Computed values

## AlN (P-6m2), at 3 GPa
vdW-DF-C09 results
volume: 8.9 Å³/atom
experimental value: AlN (P63mc) at ambient pressure: volume 10.43 Å³/atom (diffraction)

## LiIn (#166)
MACE-MPA-0 (machine-learned potential) results
volume: 21.7 Å³/atom
experimental value: LiIn (Fd-3m): volume 19.53 Å³/atom (diffraction)

## MgTiInC (#187)
r²SCAN results
volume: 16.2 Å³/atom

## In4GeO8 (#12)
SevenNet-l3i5+D3(BJ) (machine-learned potential) results
volume: 13.7 Å³/atom

## WMoO6 (#139), at 5 GPa
MACE-MPA-0 (machine-learned potential) results
volume: 14.0 Å³/atom

## K2LiBiI6 (#225)
GGA-PBEsol results
volume: 41.2 Å³/atom

## Hf2Zr3Ti3Si8 (#25)
GGA-PBEsol results
volume: 16.4 Å³/atom

## InGaSSe (#160), +3% uniaxial strain along [11-20]
r²SCAN+D3(BJ) results
volume: 25.7 Å³/atom

## Cd4ZnHgTe6 (#6), +2.25% uniaxial strain along [010]
GGA-PBEsol results
volume: 33.5 Å³/atom

## V3As2Se3 (#189)
GGA-PBEsol results
volume: 17.1 Å³/atom

## fluorite-type cobalt disilicide (#225)
GGA-PBEsol results
volume: 12.5 Å³/atom
experimental value: volume 12.87 Å³/atom (diffraction)

## ThMn12-type Be12Ti
PET-OMAD-S (machine-learned potential) results
volume: 8.5 Å³/atom

## BST 50/50 (BaSrTi2O6) (#123), P4/mmm order with 33% unlike pairs
SevenNet-l3i5+D3(BJ) (machine-learned potential) results
volume: 12.4 Å³/atom

## tin monotelluride (SnTe) (#187)
SevenNet-l3i5 (machine-learned potential) results
volume: 32.8 Å³/atom
experimental value: SnTe (Fm-3m): volume 31.45 Å³/atom (diffraction)

## AgCu5Sn2 (Pmm2), -1.6% biaxial strain in the (001) plane
PET-OMAD-S (machine-learned potential) results
volume: 14.4 Å³/atom

## Bi3SbTe6 (#160)
LDA results
volume: 32.7 Å³/atom

## In2YAlN4 (#156), +1.5% biaxial strain in the (0001) plane
PET-OMAD-S (machine-learned potential) results
volume: 15.0 Å³/atom

## In4PAsSb2 (#160)
PET-OMAD-S (machine-learned potential) results
volume: 30.6 Å³/atom

## ZnSnPAs (Pmm2), +1% uniaxial strain along [010]
r²SCAN results
volume: 23.9 Å³/atom

## Mo3SnS8 (#187)
rev-vdW-DF2 results
volume: 18.9 Å³/atom

## SnGeTe2 (#166), +1.6% biaxial strain in the (0001) plane
PET-OMat-S (machine-learned potential) results
volume: 30.3 Å³/atom

## CaGa2 (P63/mmc), +1% biaxial strain in the (0001) plane
PET-OMat-S (machine-learned potential) results
volume: 21.8 Å³/atom

## zinc tin nitride (ZnSnN2) (#160)
GGA-PBEsol results
volume: 13.5 Å³/atom

## PdHg2Zn (#25), -1.5% biaxial strain in the (001) plane
GGA-PBEsol results
volume: 17.3 Å³/atom

## W6PtPd (#123)
SevenNet-0 (machine-learned potential) results
volume: 15.9 Å³/atom

## La2FeCoSi2 (#115), -1.5% biaxial strain in the (100) plane
PET-OMat-S (machine-learned potential) results
volume: 19.4 Å³/atom

## gold (Au)
r²SCAN results
volume: 17.6 Å³/atom
experimental value: volume 16.88 Å³/atom (293 K, diffraction)

## LiBaGaP2 (#119), +2% uniaxial strain along [001]
GGA-PBEsol results
volume: 20.9 Å³/atom

## HfZrNb2Si4 (#47), at 9 GPa
PET-OMat-S (machine-learned potential) results
volume: 16.0 Å³/atom

## GaIn2PAs2 (#156)
LDA results
volume: 25.2 Å³/atom

## Mg2SnSiN4 (#82), -0.75% biaxial strain in the (100) plane
GGA-PBE results
volume: 12.4 Å³/atom

## Sr2Co4AsSb3 (Amm2)
GGA-PBE results
volume: 20.6 Å³/atom